Computed values

In experiments on LaCuOTe (P4/nmm), the band gap is 2.29 eV (powder, 293 K, diffuse reflectance). With evGW@r²SCAN, we obtain for tetragonal lanthanum copper oxytelluride (P4/nmm, no. 129) a calculated band gap E$_{g}$ of 3.0 eV.
With HSE06+D3, we obtain for monoclinic C$_{6}$H$_{6}$N$_{2}$O$_{5}$ (P2$_{1}$/c, no. 14) (at a pressure of 4 GPa) a calculated band gap E$_{g}$ of 4.2 eV.